wurtzite InN (space group P63mc) / MS2 / E_f: 0.05 eV/atom; vs experiment: formation enthalpy -4.2 kcal/mol (298 K)
monoclinic Zr2NiZnAl2 (space group C2/m), (001) plane strained biaxially by -3% / LDA / computed band gap: 0.00 eV
Bi2SeTe2, sheet / WC / frequency of the lowest Γ-point optical mode (negative values denote imaginary frequencies): 40.24 cm⁻¹
NbMoSe3S (space group P3m1), +1.5% biaxial strain in the (0001) plane / PBE+D3(BJ) / electronic density of states at the Fermi level N(EF): 0.516 states/eV per atom / energy difference ΔE with respect to the unstrained lattice: 6.168 meV atom⁻¹ / half-trace of the in-plane stress tensor (compression negative): 3.202 GPa
2H-WTe2 (space group P63/mmc) / LDA / Hill shear modulus: 39.86 GPa / VRH-averaged elastic modulus E: 92.75 GPa / stiffness matrix element C11: 151.4 GPa / stiffness matrix element C12: 27.49 GPa / stiffness matrix element C13: 13.87 GPa; vs experiment: WTe2 (Pmn21): Young's modulus 149.1 GPa (monolayer)
ordered MoSe1.75S0.25, sheet, both in-plane lattice constants changed by +1% / GFN1-xTB (tight binding) / me*: 0.57 m0
trigonal InGa3Te2Se2 (space group P3m1), uniaxially strained by +2% along [0001] / PBE+D3(BJ) / lattice parameter a: 3.984 Å / c: 16.67 Å / theoretical density: 5.339 g/cm³ / mean distance to the closest neighbouring atom: 2.576 Å / distance from gallium to the closest atom in its first coordination shell: 2.451 Å / longest Ga–X distance (X = first-shell neighbor): 2.651 Å
TiS (space group P63/mmc), +1.5% biaxial strain in the (0001) plane / LDA / V/N: 14.2 Å^3/atom; vs experiment: unstrained TiS (P63/mmc): volume 15.18 Å³/atom (diffraction)